## Ba1 O6 Sr1 Ti2 [Amm2], +1% uniaxial strain along [100]
rigid-ion Morse (force field) results
remark: doubtful
volume: 12.5 Å³ per atom

## Ge1 N2 O1 Si1 [P2$_{1}$]
MACE-MPA-0 (machine-learned potential) results
volume: 13.2 Å³ per atom

## CoNiSi4 [R-3m]
WC results
volume: 12.8 Å³ per atom

## h-BN [P63/mmc]
GFN1-xTB (tight binding) results
volume: 9.2 Å³ per atom
lab value: volume 9.04 Å³/atom (diffraction)

## HfPtSiP [P4/nmm]
MACE-MPA-0 (machine-learned potential) results
volume: 16.2 Å³ per atom

## O3-NaCoO$_{2}$
r2SCAN results
volume: 9.3 Å³ per atom

## Pt
LDA results
volume: 14.7 Å³ per atom
lab value: volume 15.08 Å³/atom (diffraction)

## cubic PdSe$_{2}$
MACE-MPA-0 (machine-learned potential) results
volume: 20.4 Å³ per atom
lab value: PdSe2 (Pbca): volume 21.20 Å³/atom (diffraction)